{"compound": "Ge3Sn2SiN8", "space_group": "Pm", "method": "PET-MAD-S 1.6 (machine-learned potential)", "mean atomic volume [Å³/atom]": 13.3}
{"compound": "Ni₃Cu₇", "space_group": "C2/m", "system": "+3% biaxial strain parallel to (010)", "method": "PET-OMat-S (machine-learned potential)", "mean atomic volume [Å³/atom]": 11.6}
{"compound": "BaBiS₃", "space_group": "Pm3̄m", "method": "PBEsol", "mean atomic volume [Å³/atom]": 27.7}
{"compound": "Mo", "space_group": "Im3̄m", "system": "under uniaxial strain of +1.2% in the [001] direction", "method": "PET-MAD-S 1.6 (machine-learned potential)", "mean atomic volume [Å³/atom]": 15.9, "experiment": "unstrained Mo (Im-3m): volume 15.59 Å³/atom (diffraction)"}
{"compound": "GeSi7", "space_group": "Cm", "system": "+0.8% biaxial strain in the (010) plane", "method": "r²SCAN", "mean atomic volume [Å³/atom]": 20.7}
{"compound": "Pt₂Si", "space_group": "P6₃/mmc", "method": "PBEsol", "mean atomic volume [Å³/atom]": 14.6, "experiment": "Pt2Si (I4/mmm): volume 15.49 Å³/atom (diffraction)"}
{"compound": "In7P4As3", "space_group": "R3m", "system": "R3m order with 43% unlike pairs", "method": "SevenNet-l3i5 (machine-learned potential)", "mean atomic volume [Å³/atom]": 27.8}
{"compound": "Hf₅TaAg₂", "space_group": "P4̄m2", "system": "under uniaxial strain of -2.4% in the [001] direction", "method": "PBEsol", "mean atomic volume [Å³/atom]": 19.1}
{"compound": "Au₂CoSn", "space_group": "P4/mmm", "method": "PBEsol", "mean atomic volume [Å³/atom]": 17.1}
{"compound": "Ag₆PO₅Br", "space_group": "F4̄3m", "method": "LDA", "mean atomic volume [Å³/atom]": 15.3}
{"compound": "ordered Mo₀.₅W₀.₅S₃", "space_group": "P4mm", "method": "PBEsol", "mean atomic volume [Å³/atom]": 28.9}
{"compound": "ordered SnS₀.₅Se₁.₅", "space_group": "C2/m", "system": "C2/m configuration, 39% heteroatomic pairs", "method": "r2SCAN+D3(BJ)-ATM", "mean atomic volume [Å³/atom]": 32.4}
{"compound": "PtCu₃", "space_group": "P4/nmm", "system": "+2.4% biaxial strain parallel to (001)", "method": "r²SCAN", "mean atomic volume [Å³/atom]": 12.5}
{"compound": "Ba₄Rh₂AgAuN₂", "space_group": "P4/mmm", "system": "P4/mmm configuration, 0% heteroatomic pairs", "method": "PBEsol", "mean atomic volume [Å³/atom]": 24.1}
{"compound": "CsTl₂TaSe₄", "space_group": "I4̄2m", "method": "r²SCAN", "mean atomic volume [Å³/atom]": 34.9}
{"compound": "Y4Ge2SeS", "space_group": "R3m", "method": "r²SCAN", "mean atomic volume [Å³/atom]": 24.9}
{"compound": "ordered CdTe₀.₇₅S₀.₂₅", "space_group": "Amm2", "method": "PBEsol", "remark": "doubtful: two programs disagree under PBEsol", "mean atomic volume [Å³/atom]": 33.3}
{"compound": "Bi₂Se₃", "space_group": "C2/m", "system": "under 3 GPa pressure", "method": "SevenNet-0+D3(BJ) (machine-learned potential)", "mean atomic volume [Å³/atom]": 25.4, "experiment": "Bi2Se3 (R-3m) at ambient pressure: volume 28.38 Å³/atom (diffraction)"}
{"compound": "CsBaBi", "space_group": "P4/nmm", "system": "at 3 GPa", "method": "r²SCAN", "mean atomic volume [Å³/atom]": 46.4}
{"compound": "NaGeBi", "space_group": "P6₃mc", "method": "GAM", "mean atomic volume [Å³/atom]": 33.4}
{"compound": "Co₂O", "space_group": "P3̄1m", "method": "r²SCAN", "mean atomic volume [Å³/atom]": 10.5}
{"compound": "Sn₅Ge₁₀C", "space_group": "P3m1", "method": "PBEsol", "mean atomic volume [Å³/atom]": 24.9}
{"compound": "Ba2PtNi3", "space_group": "R-3m", "method": "PBEsol", "mean atomic volume [Å³/atom]": 18.0}
{"compound": "Li₂HfF₆", "space_group": "P3̄1m", "system": "under 9 GPa pressure", "method": "r2SCAN+SOC", "mean atomic volume [Å³/atom]": 9.8, "experiment": "Li2HfF6 (P-31m) at ambient pressure: volume 11.06 Å³/atom (293 K, diffraction)"}
{"compound": "ordered LiTaSe₀.₅Te₁.₅", "space_group": "P3m1", "system": "under 1 GPa pressure", "method": "SCAN", "mean atomic volume [Å³/atom]": 20.8}
{"compound": "Hf₂RuGe", "space_group": "P2₁/m", "method": "HSE06", "mean atomic volume [Å³/atom]": 18.4}
{"compound": "Ru2O3", "space_group": "C2/m", "method": "PBEsol", "mean atomic volume [Å³/atom]": 10.6}
{"compound": "GdS₂", "space_group": "P2₁/c", "method": "PBEsol", "mean atomic volume [Å³/atom]": 19.7}
{"compound": "Ta₃NbC₅", "space_group": "Cm", "method": "r²SCAN", "mean atomic volume [Å³/atom]": 12.1}
{"compound": "WAl₈", "space_group": "I4/mmm", "method": "r2SCAN+rVV10", "mean atomic volume [Å³/atom]": 15.6}
{"compound": "Al3P2As", "space_group": "P3m1", "system": "at 1 GPa", "method": "LDA", "mean atomic volume [Å³/atom]": 20.6}
{"compound": "CS2", "space_group": "Pbcn", "system": "at 1.5 GPa", "method": "rVV10", "mean atomic volume [Å³/atom]": 22.4}